First-principles data

crystal & space group & system & lab value & method & remark & result \\
\hline
MgTa$_{2}$Se$_{4}$ & Pnnm & - & - & r2SCAN & - & energy of formation -1.03 eV/atom \\
ZrS$_{2}$ & R-3m & two-dimensional structure, number of layers: 5 & - & optB86b-vdW & - & electron affinity 5.62 eV \\
hcp Ba (10-10) surface & P6$_{3}$/mmc & 3.8 Å thick layer & Ba (Im-3m): work function 2.5 eV (approximate value, photoelectric) & r2SCAN & - & work function 2.27 eV \\
ordered Cd$_{0.25}$Zn$_{0.75}$S & R3m & - & Cd0.25Zn0.75S (alloy, P63mc): band gap 3.2 eV (film, optical absorption) & PBEsol & - & calculated widest gap near the Fermi level 1.521 eV; calculated gap between filled and empty levels 1.521 eV \\
Al$_{2}$B$_{3}$As$_{3}$Sb$_{2}$ (010) surface & Imm2 & 5.6 Å thick layer & - & PBEsol & doubtful: the cells may differ in a second way, such as a distortion that only some of them made, so their differences needn't come from the stated change & density of states within about 0.2 eV of the Fermi level 0.296 states/eV per atom \\
Rb$_{2}$NiCl$_{5}$ & I4mm & - & - & vdW-DF2 & - & hole mass (harmonic mean over directions) 1.984 m_e; largest spin moment on one atom 0.655 μB \\
1T-NbSe$_{2}$ & P-3m1 & Pb$_{\mathrm{Nb}}$, 11.1% Pb substitution & - & rVV10 & doubtful: a reported test of magnetic order or of stability may not show what is said of it & density of states within about 0.4 eV of the Fermi level 0.453 states/eV per atom \\
Sc3MnNi2 & P4/mmm & - & - & PBEsol & - & energy of formation -0.29 eV/atom \\
Rh$_{3}$Ni$_{5}$ & Cmmm & - & - & rMS-RPBEl & - & calculated band gap 0.00 eV \\
YHBrI & P-3m1 & - & - & LDA & doubtful: differences from other cells or methods may come from unequal k-meshes, smearings or other settings & hole mass (harmonic mean over directions) 0.981 m_e \\
ordered Ga$_{0.4}$Al$_{0.6}$N & I-4m2 & Vac$_{\mathrm{Ga}}^{0}$, 50 atoms/cell & - & HSE06 & - & mean outward shift of the defect site's first shell of neighbours 0.173 Å; largest shift of a host atom 0.200 Å \\
SrCa$_{2}$Zn$_{9}$ & C2/m & Sc$_{\mathrm{Ca}}$, 1 of 6 replaced & - & r2SCAN & - & density of states within about 0.4 eV of the Fermi level 0.406 states/eV per atom \\
ordered Sc$_{0.4}$In$_{0.4}$Ga$_{0.2}$N & R3m & - & - & PBEsol & - & calculated widest gap near the Fermi level 0.930 eV; calculated gap between filled and empty levels 0.930 eV \\
IrRh$_{7}$ & Fm-3m & Ni$_{\mathrm{Ir}}$, 1 of 4 replaced & - & optB88-vdW & doubtful: it includes the strain energy of another functional's geometry & substitution energy 0.13 eV \\
Nb2W2Se7Te & P1 & I substituting for Se (site 3 of 7), 1 in 14 & - & r2SCAN+D3(BJ) & - & lattice constant a 3.422 Å; lattice constant b 5.924 Å; lattice constant c 13.59 Å; mean distance from the doped site to its 3 nearest neighbours 2.769 Å; change in volume per atom 1.597 % \\
Mg5In & Amm2 & - & - & TASK & - & density of states within about 0.4 eV of the Fermi level 0.322 states/eV per atom \\
C$_{8}$N$_{4}$H$_{24}$BrCl & P2$_{1}$ & - & - & HLE16 & - & mean electronic relative permittivity 2.264; long-wavelength refractive index (mean over directions) 1.505 \\
CsCo$_{3}$O$_{6}$ & C2/m & Vac$_{\mathrm{O}}^{0}$ (site 1 of 2), 30 atoms/cell & - & r2SCAN & - & density of states within about 0.4 eV of the Fermi level 0.444 states/eV per atom; spin polarisation near the Fermi level -69.06 %; net spin moment of the cell 6 μB; largest spin moment on one atom 0.981 μB \\
In$_{5}$SnSb$_{3}$Te & P1 & Vac$_{\mathrm{In}}^{0}$ (site 3 of 5), 30 atoms/cell & - & HSE06 & - & calculated gap between filled and empty levels 0.000 eV \\
Na$_{2}$LaSbTe$_{4}$ & P2/m & - & - & RS-DDH & - & calculated widest gap near the Fermi level 1.326 eV; calculated gap between filled and empty levels 1.326 eV \\
ordered Sn$_{0.5}$Si$_{0.5}$O$_{2}$ (010) surface & Cmmm & 12.9 Å thick layer & - & LDA & - & ionization energy 7.46 eV \\
Mg2Cd2HgS5 & Cm & - & - & PBEsol & - & transverse speed of sound in a polycrystal 1.979 km/s; elastic Debye temperature 230.5 K \\
ScNb$_{2}$Si$_{2}$ (100) surface & P4/mbm & 17.1 Å thick layer & - & WC & - & density of states within about 0.2 eV of the Fermi level 0.708 states/eV per atom \\
beta-LaYbS$_{3}$ & - & - & - & SOGGA & - & shear modulus (Hill average) 39.13 GPa; Young's modulus (Hill average) 101.5 GPa; Poisson's ratio (Hill average) 0.297; longitudinal speed of sound in a polycrystal 4.754 km/s; transverse speed of sound in a polycrystal 2.554 km/s; elastic Debye temperature 300.3 K \\
AgCuGa4 & P4/mmm & Pb substituting for Ag, 1 in 4 & - & PBEsol & - & substitution energy 0.78 eV \\
Fe3PtAl4 & P4/mmm & neutral Pt-on-Fe antisite (site 2 of 3), 32-atom cell & - & BLYP & doubtful & net spin moment of the cell 2.19 μB \\
FeRhCoGa (110) surface & F-43m & 8.2 Å thick layer & - & HSE06 & - & work function 4.74 eV \\
W$_{3}$Cr$_{2}$ (110) surface & P4/mmm & 8.6 Å thick layer & - & HSEsol & doubtful: it includes the strain energy of another functional's geometry & surface energy 4.04 J/m2 \\
ordered Ga$_{1.5}$Al$_{0.5}$Se$_{0.5}$Te$_{2.5}$ (010) surface & Cm & 6.2 Å thick layer & - & HISS & - & calculated band gap 2.18 eV \\
ZrPd$_{3}$ (100) surface & I4/mmm & 7.9 Å thick layer & - & LDA & - & work function 4.56 eV \\
Ca$_{2}$MnI$_{6}$ & R-3 & two-dimensional structure, 1 monolayer & - & rVV10 & - & cleavage energy 0.25 J/m2 \\
SbSBr & C2/m & Vac$_{\mathrm{Br}}^{0}$, 36 atoms/cell & undoped SbSBr (SbSI type, Pnma): band gap 2.22 eV & SG4 & - & calculated widest gap near the Fermi level 1.089 eV; calculated gap between filled and empty levels 0.000 eV \\